compound & symmetry & theory & remark & result & experiment \\
\hline
OsRh6Ir4 & C2/m & DFT-r2SCAN & - & net magnetization 0.00 μB/atom & - \\
Sm2SeF4 & R-3m & DFT-r2SCAN & - & density 7.10 g/cc; E$_{compound}$ − E$_{competing}$ phases -6 meV per atom & - \\
(Be, S)-codoped GaAs (10^20.52 and 10^17.3 cm⁻³, respectively) grown at 1000 °C and an anion share of 0.6 & - & VASP (PBEsol) & - & log₁₀(p/cm⁻³) 20.52; log₁₀ of the charge carried by compensating defects in e per cm³ 17.13; log₁₀ of the solute saturation concentration in cm⁻³ 20.94; dopant chemical potential relative to saturation -0.133 eV & - \\
SnSe, doped with 10^18.25 cm⁻³ Na, grown at 310 °C with anion share 1 & - & our DFT code (r2SCAN) & - & log₁₀(p/cm⁻³) 19.41; acceptor ionization energy E$_{A}$ 0.00104 eV; dopant chemical potential relative to saturation -0.288 eV & - \\
WS$_{2}$ with a MoS$_{2}$ content of 20% and niobium doping of 10^20.6 cm⁻³, for a growth temperature of 1000 °C and an anion share of 0.87 & - & our DFT code (r2SCAN) & an upper limit & log₁₀ of the charge carried by compensating defects in e per cm³ 12 & - \\
Li2SiS3 & Cmc21 & r2SCAN+rVV10 & - & density 1.98 g/cc; E$_{compound}$ − E$_{competing}$ phases -14 meV per atom; crystal binding energy relative to isolated atoms 4.09 eV atom⁻¹ & density = 1.97 g/cm³ (equilibrium orthorhombic, calculated from lattice parameters) \\
monoclinic InSiS$_{3}$(001) & #12 & r2SCAN+rVV10 & - & semilocal ionization energy 6.34 eV; semi-local DFT electron affinity (EA) 4.40 eV & - \\
tetragonal NdNiRuP$_{2}$(001) & #129 & PET-MAD (on structures that it relaxed, not DFT) & - & dissociative adsorption barrier of gas-phase CO (MLIP, on MLIP-relaxed structures) 0.00 eV; MLIP activation barrier E$_{a}$ for dissociation of adsorbed CO at MLIP-optimized geometries 0.85 eV & - \\
ZrGa2Ge & I4/mmm & DFT-r2SCAN & - & density 7.26 g/cc; E$_{compound}$ − E$_{competing}$ phases 94 meV per atom; crystal binding energy relative to isolated atoms 4.22 eV atom⁻¹; density of states at the Fermi level 0.53 per eV per atom & - \\
monoclinic Li$_{2}$PbZnO$_{4}$ & #7 & DFT-HSE06 & - & calculated VBM–CBM gap 2.46 eV & - \\
ZnPo & F-43m & HSE06+D3 & - & V/N 30.4 Å³/atom & volume = 31.39 Å³/atom (diffraction) \\
AcPtIn & P-62m & DFT-r2SCAN & - & calculated VBM–CBM gap 0.00 eV & - \\